Within DFT (PBEsol), A15 Nb3Sn (space group Pm-3n) is found to have an a-axis length of 5.259 angstrom. Experimentally, it has a = 5.289 Å. HgGa2S2Se2 (space group P1) was studied in DFT (r2SCAN), where its a-axis length equals 5.682 angstrom, its b equals 5.720 angstrom and its unit-cell parameter c equals 6.591 angstrom. A P-for-Si substitution (site 5 of 7) in SnSi7 (space group P2/m) (1/28 substitution) was studied in DFT (r2SCAN), where its a-axis length equals 6.837 angstrom, its b equals 3.949 angstrom, its unit-cell parameter c equals 13.02 angstrom, its mean dopant-site bond length (CN = 4) equals 2.441 angstrom and its ΔV_atom/V_atom equals -0.495 %. A Pt-for-Pd substitution (site 2 of 4) in WPd9Zn2 (space group P4/mmm) (1/36 substitution) was studied in DFT (r2SCAN), where its a-axis length equals 3.872 angstrom, its unit-cell parameter c equals 11.74 angstrom, its mean dopant-site bond length (CN = 12) equals 2.739 angstrom and its ΔV_atom/V_atom equals 0.028 %. Within rVV10, Br substituting for Te (site 3 of 5) in Sb4SeTe5 (space group Cm) (1 in 15) is found to have an a-axis length of 7.663 angstrom, a b of 4.349 angstrom, a unit-cell parameter c of 19.99 angstrom, a mean dopant-site bond length (CN = 6) of 3.304 angstrom and a ΔV_atom/V_atom of -0.127 %. Ru2Ni (space group Cmcm) was studied in DFT (r2SCAN), where its a-axis length equals 7.911 angstrom, its b equals 4.506 angstrom, its unit-cell parameter c equals 4.211 angstrom, its density ρ equals 11.54 g/cm^3, its nearest-neighbor distance averaged over all atoms equals 2.551 angstrom and its shortest nearest-neighbor distance equals 2.551 angstrom. Within DFT (r2SCAN), Pb substituting for Sn (site 1 of 3) in Sn3GeSi6 (space group Cm) (1 in 9) is found to have an a-axis length of 13.63 angstrom, a b of 4.092 angstrom, a unit-cell parameter c of 10.07 angstrom, a mean dopant-site bond length (CN = 4) of 2.666 angstrom and a ΔV_atom/V_atom of 0.536 %. Within DFT (r2SCAN), a Zn-for-Bi substitution in tetragonal scheelite BiVO4 (doped with 12.5% zinc) is found to have an a-axis length of 5.091 angstrom, a unit-cell parameter c of 11.57 angstrom and a ΔV_atom/V_atom of -1.632 %. Mo substituting for Ge in GeCu2O4 (space group Fddd) (1 in 4) was studied in DFT (r2SCAN), where its a-axis length equals 7.951 angstrom, its b equals 7.944 angstrom, its unit-cell parameter c equals 9.903 angstrom, its mean dopant-site bond length (CN = 4) equals 1.806 angstrom and its ΔV_atom/V_atom equals 3.099 %. Within DFT (r2SCAN), Ba2Ag2Sn (space group C2/c) is found to have an a-axis length of 10.93 angstrom, a b of 6.349 angstrom, a unit-cell parameter c of 9.227 angstrom, a density ρ of 6.540 g/cm^3, a nearest-neighbor distance averaged over all atoms of 3.091 angstrom and a conventional-cell β of 105.0 deg. A Ge-for-As substitution (site 4 of 7) in In6GaAs7 (space group R3m) (doped with 14.3% germanium) was studied in DFT (r2SCAN), where its a-axis length equals 4.288 angstrom, its unit-cell parameter c equals 73.20 angstrom and its ΔV_atom/V_atom equals 0.189 %. Within DFT (PBEsol), Ge substituting for Sn (3-fold site) in Sr3Zn2Sn4 (space group C2/m) (1 in 12) is found to have an a-axis length of 11.91 angstrom, a b of 4.632 angstrom, a unit-cell parameter c of 9.000 angstrom, a mean dopant-site bond length (CN = 3) of 2.741 angstrom and a ΔV_atom/V_atom of -1.090 %. Within DFT (PBEsol), La9ScSn2 (space group P4/mmm) is found to have an a-axis length of 4.960 angstrom and a unit-cell parameter c of 14.98 angstrom. Within DFT (r2SCAN), a Ga-for-Ge substitution in SrCu2GeSe4 (space group Ama2) (1/4 substitution) is found to have an a-axis length of 10.69 angstrom, a b of 10.88 angstrom, a unit-cell parameter c of 6.583 angstrom, a mean dopant-site bond length (CN = 4) of 2.405 angstrom and a ΔV_atom/V_atom of 0.013 %. Cs2TeO4 (space group I4/mmm) was studied in DFT (r2SCAN), where its a-axis length equals 4.052 angstrom, its unit-cell parameter c equals 15.55 angstrom, its density ρ equals 5.947 g/cm^3, its nearest-neighbor distance averaged over all atoms equals 2.209 angstrom and its mean Te–neighbor distance (6 nearest neighbors) equals 1.967 angstrom. A Mo-for-Ti substitution in perovskite YTiO3 (1/8 substitution) was studied in DFT (r2SCAN), where its a-axis length equals 5.732 angstrom, its b equals 7.620 angstrom, its unit-cell parameter c equals 5.313 angstrom, its mean dopant-site bond length (CN = 6) equals 2.093 angstrom and its ΔV_atom/V_atom equals 0.851 %.